DFT results

As measured, Rh2Ca (Fd-3m) has a band gap of 0 eV (C15, a metal, no gap). Within LAK, C15 Rh2Ca is found to have a theoretical band gap of 0.00 eV.

Within LDA, Al2TaScAs2 [F222] is found to have a theoretical band gap of 0.00 eV.

AlNa3CSe [Ima2] (biaxial ε_∥ = +1%, (001) plane) was studied in WC, where its theoretical band gap equals 0.49 eV.

Within HSE06@PBE, AlGa3In4N8 [Pm] is found to have a theoretical band gap of 1.52 eV.

InRbS2 [I-42d] was studied in LDA, where its theoretical band gap equals 1.78 eV.

Within LDA, TaMoN2 [P4/mmm] is found to have a theoretical band gap of 0.00 eV.

Experiment gives MgO (phase not stated) a band gap of 7.8 eV (bulk value, approximate). SOD-magnesium oxide was studied in GGA-PBE, where its theoretical band gap equals 2.92 eV.

SnSiGe2 [I-42d] was studied in HSE06@PBE, where its theoretical band gap equals 0.96 eV.

Within HSE06@PBE, a 2D sheet of ZnCaCl4 (+0.75% in-plane biaxial strain) is found to have a theoretical band gap of 5.48 eV.

Within HSEsol, BiK2SbF12 [Cmmm] (uniaxially strained by +3% along [100]) is found to have a theoretical band gap of 5.29 eV.

Experiment gives BiPbO2Cl (Cmcm) an optical gap of 2.45 eV (at an unstated temperature, by diffuse reflectance, on a powder). Within TPSS, BiPbO2Cl [Cmcm] (biaxial ε_∥ = -2%, (100) plane) is found to have a theoretical band gap of 1.94 eV.

Ga3InSe3S [P3m1] was studied in PBE0+D3(BJ)-ATM, where its theoretical band gap equals 2.02 eV.

Within GGA-PBE, InSc3N4 [C2/c] is found to have a theoretical band gap of 1.08 eV.

Within LDA+SOC, ZrCd2 [I4/mmm] is found to have a theoretical band gap of 0.00 eV.

Within PBE0@PBE, a sheet of Mo2SSe3 is found to have a theoretical band gap of 2.59 eV.

Within HSE06, a 2D sheet of InYTe2Cl2 is found to have a theoretical band gap of 2.72 eV.